Task: estimate the r2SCAN, corrected for spin-orbit coupling result for orthorhombic PbCsBr3 (space group Pnma, #62).
Answer: enthalpy of formation -1.4 eV/atom

Task: estimate the r2SCAN+D3 result for Bi2I4O13 (space group P212121, #19).
Answer: lattice parameter a 5.688 angstrom, b lattice parameter 12.338 angstrom and cell length c 16.847 angstrom
Measurements on Bi2I4O13 (P212121) find a = 5.683, b = 12.394, c = 16.849 Å (163 K, diffraction, on the paper's own axes).

Task: estimate the B3LYP result for 2H-MoSe2 (space group P63/mmc) (remark: it relaxed far from the starting structure; from a calculation that gave no moduli).
Answer: single-crystal elastic constant C11 112 GPa, single-crystal elastic constant C12 30.0 GPa, single-crystal elastic constant C13 0.2 GPa, single-crystal elastic constant C33 0.7 GPa, single-crystal elastic constant C44 0.0 GPa and single-crystal elastic constant C66 41.1 GPa
In the lab, MoSe2 (P63/mmc) shows a C11 of 191 GPa (single crystal, micro-Brillouin light scattering), a C12 of 49 GPa (single crystal, micro-Brillouin light scattering), a C33 of 54.9 GPa (femtosecond pump-probe), a C44 of 17.75 GPa (Raman spectroscopy) and a C66 of 71 GPa (single crystal, micro-Brillouin light scattering).

Q: What does DFT-HSE06 give for chalcopyrite SnZnAs2 (after r2SCAN+rVV10 structural relaxation)?
A: The theoretical band gap is 0.8 eV.
Experimentally, it has a band gap of 0.7 eV (polycrystal, thermal gap from Arrhenius slope of high-temperature conductivity).

Task: estimate the DFT-PBE result for wurtzite CdS (space group P63mc).
Answer: lattice parameter a 4.198 angstrom
In the lab, CdS (P63mc) shows a = 4.137 Å (wurtzite, 300 K).

Q: What does RPBE give for rutile NiF2?
A: The single-crystal elastic constant C33 is 175 GPa, the single-crystal elastic constant C44 is 37.3 GPa and the single-crystal elastic constant C66 is 73.8 GPa.
In experiments on NiF2 (P42/mnm), the C33 is 220.8 GPa (300 K, ultrasonic pulse superposition), the C44 is 46.5 GPa (300 K, ultrasonic pulse superposition) and the C66 is 99.4 GPa (300 K, ultrasonic pulse superposition).

Q: What does RPBE give for zinc-blende BP (space group F-43m)?
A: The ε_inf is 9.14.
When it is measured, the electronic permittivity is 7.8 (300 K).

Q: What does vdW-DF3-opt2 give for Gd2O3 (space group Ia-3)?
A: The μ_spin(Gd) is 6.79 Bohr magnetons.

Task: estimate the DFT-r2SCAN result for chalcanthite (CuSO4·5H2O).
Answer: cohesive energy 3.77 eV/atom

Task: estimate the DFT-PBEsol result for D022 Al3Ta.
Answer: volume 16 Å³/atom
In experiments on it, the volume is 15.75 Å³/atom (293 K, diffraction).

Task: estimate the vdW-DF-cx result for rock-salt RbBr.
Answer: long-wavelength transverse optical (TO) phonon frequency 87.3 cm^-1
As measured, it has a zone-centre TO phonon of 92.5 cm⁻¹ (NaCl type, infrared absorption).

Task: estimate the DFT-PBEsol result for fluorite-type SrCl2 (space group Fm-3m, #225).
Answer: single-crystal elastic constant C33 73.3 GPa, single-crystal elastic constant C44 10.2 GPa and single-crystal elastic constant C66 10.2 GPa
As measured, SrCl2 (Fm-3m) has a C44 of 9.72 GPa.

Task: estimate the vdW-DF-cx result for InBa3S4Cl (space group I4/mcm, #140).
Answer: enthalpy of formation -1.9 eV/atom

Task: estimate the r2SCAN+U result for GdFeO3 (space group Pnma) (remark: the highest of several in any direction; with HSE06's ε∞).
Answer: LO(Γ) frequency 651 cm^-1

Q: What does PBE0 give for the silver gallium telluride AgGaTe2 (space group I-42d, #122) (remark: without LO-TO splitting)?
A: The top zone-centre optical mode is 205 cm^-1.

Task: estimate the revPBE result for MgZn2-type Ru2Gd.
Answer: enthalpy of formation -0.2 eV/atom
Experiment gives it a formation enthalpy of -65.1 kJ/mol (powder, direct synthesis calorimetry).